sphalerite-type CdTe, temperature: 300 by Boltzmann equation in PET-MAD, on a structure that the potential relaxed and DFT didn't -> average lattice thermal conductivity at room temperature from the Boltzmann transport equation with a machine-learned potential 5.55 W/m-K, BTE-calculated κ_latt in the direction of easiest heat flow at room temperature (ML interatomic potential) 5.55 W/m-K, lowest directional lattice thermal conductivity at room temperature from the Boltzmann transport equation with a machine-learning interatomic potential 5.55 W/m-K, MLIP-based Boltzmann-transport lattice thermal conductivity anisotropy (highest/lowest direction) at room temperature 1.00, Tr(κL)/3 of the isotope-pure crystal at room temperature from the phonon Boltzmann equation with an ML interatomic potential 5.66 W/m-K, avg. phonon linewidth/frequency (300 K, BTE, ML potential) 3.17 %; vs expt.: thermal conductivity = 7.5 W/(m K) (300 K)